DFT results

Heusler SnPd$_2$Sc (space group No. 225), +2% [001] uniaxial strain by DFT (r2SCAN) => cell volume per atom 17.5 Å^3/atom [measured: unstrained SnPd2Sc (Fm-3m): volume = 17.19 Å³/atom (diffraction)]